First-principles data

Q: What does r²SCAN give for BaPb2SnTe4 [P4/mmm]?
A: The ρ_calc is 6.652 g/cm^3, the mean NN distance is 3.238 Å, the a is 4.699 Å, the cell parameter along the c axis is 13.35 Å and the average distance from the Ba site to its 6 nearest neighbors is 3.384 Å.

Task: estimate the PBEsol result for Sb3Se2 [R-3m] (-3.6% isotropic strain within the (0001) plane) (remark: doubtful).
Answer: E_strain 13.53 meV/atom

Task: estimate the PBEsol+DMFT result for FeMoCr2 [Fm-3m] (in the V2MoFe lattice).
Answer: largest screened d-shell local moment in the paramagnetic phase 1.592 Bohr magnetons and maximum short-time (τ = 0) d-shell moment 2.273 Bohr magnetons

Task: estimate the WC result for AlLu2Si2 [Immm].
Answer: theoretical Eg 0.00 eV

Q: What does PBEsol give for Cu2GaAlSe4 [I-42m] (remark: without LO-TO splitting)?
A: The top zone-centre optical mode is 359 cm^-1.

Task: estimate the HSE06 result for Ta2ScLaO8 [C2].
Answer: enthalpy of formation -3.27 eV per atom

Task: estimate the PBEsol result for SnIn2S [R-3m].
Answer: DOS near EF (about ±0.2 eV) 0.432 states/eV per atom, mean magnitude of the group velocity on the Fermi surface 9.232 10⁵ m/s, Voigt–Reuss–Hill shear modulus 9.51 GPa, aggregate Young's modulus Y (VRH) 26.86 GPa, elastic stiffness constant C11 66.63 GPa and elastic stiffness constant C12 40.85 GPa

Q: What does PBEsol give for In2Al2P3Sb [Pmm2] (remark: without LO-TO splitting)?
A: The top zone-centre optical mode is 397 cm^-1.

Q: What does rVV10 give for SnSb4Se7 [P-3m1]?
A: The Voigt–Reuss–Hill shear modulus is 23.86 GPa, the aggregate Young's modulus Y (VRH) is 59.85 GPa, the elastic stiffness constant C11 is 85.26 GPa, the elastic stiffness constant C12 is 24.87 GPa, the elastic stiffness constant C13 is 26.51 GPa and the elastic stiffness constant C33 is 49.95 GPa.

Task: estimate the rev-vdW-DF2 result for Ta2WSi6 [C222] (remark: doubtful: it includes the strain energy of another functional's geometry).
Answer: enthalpy of formation -0.36 eV per atom

Q: What does BEEF-vdW give for ordered In0.5Ga0.25Al0.25P [P-4m2]?
A: The enthalpy of formation is -0.36 eV per atom.

Q: What does WC give for Hf6VMoSi4 [C2/m] (remark: doubtful: it includes the strain energy of another functional's geometry)?
A: The ΔH_mix relative to Hf3MoSi2 (Cmmm) and Hf3VSi2 (Cmmm) is 1.799 meV/atom.

Task: estimate the PBEsol result for CuRuZrMg [P4mm].
Answer: ρ(300 K) 26.5 uOhm cm

Q: What does rVV10 give for 1T-VS2?
A: The DOS near EF (about ±0.4 eV) is 0.621 states/eV per atom, the spin polarisation of the electronic states near the Fermi level is 11.09 % and the maximum local spin moment is 0.576 Bohr magnetons.

Q: What does HSE06 give for NiPt5 [P4/mmm]?
A: The theoretical Eg is 0.00 eV.

Q: What does HSE06 give for ScNaRb2Cl6 [Fm-3m]?
A: The ρ_calc is 2.627 g/cm^3, the mean NN distance is 2.753 Å, the a is 10.45 Å and the average distance from the Sc site to its 6 nearest neighbors is 2.484 Å.
As measured, it has a = 10.364 Å (elpasolite (cubic K2NaAlF6 type), powder X-ray diffraction).

Task: estimate the HSE06 result for Hf2PbCaO6 [Imm2] (in the SrPbHf2O6 lattice).
Answer: theoretical direct band gap 4.639 eV

Task: estimate the PBEsol+D3(BJ) result for Al2BP3 [I-4m2] (sheared by +4.5% between the [001] and [110] axes).
Answer: E_strain 7.091 meV/atom and stress in shear 2.999 GPa

Task: estimate the vdW-DF result for La3Cs3Te2S4 [P1] (remark: doubtful).
Answer: electron band mass 0.80 m_0

Task: estimate the PET-OMat-S (machine-learned potential) result for AgPdEr2 [P4/mmm] (remark: without LO-TO splitting).
Answer: top zone-centre optical mode 117 cm^-1

Q: What does EAM (force field) give for hcp Mg [P63/mmc] (-3.6% uniaxial strain along [11-20])?
A: The V/N is 22.2 Å³ per atom.
In experiments on unstrained Mg (P63/mmc), the volume is 23.79 Å³/atom (diffraction).

Task: estimate the MS-PBEl result for CdBr3 [C2].
Answer: theoretical Eg 2.77 eV

Task: estimate the r²SCAN result for ordered Ga0.5Al1.5PBi [R3m] (-0.75% isotropic strain within the (0001) plane).
Answer: strain perpendicular to the (0001) plane 0.330 %

Task: estimate the HSE06 result for CuRu2W [P4/mmm].
Answer: DOS near EF (about ±0.2 eV) 0.909 states/eV per atom and mean magnitude of the group velocity on the Fermi surface 4.618 10⁵ m/s